Crystal & Space group & Case & Theory & Calculated band-gap energy [eV] & measured \\
\hline
diamond cubic elemental silicon(001) surface & - & 20.4 Å thick hydrogen-passivated film & DFT (PBEsol) & 0.71 & bulk Si (diamond cubic, Fd-3m): band gap 1.1 eV \\
GdSc2InO6 (gadolinium scandium indium oxide) & P-3m1 & - & DFT (r2SCAN) & 2.52 & - \\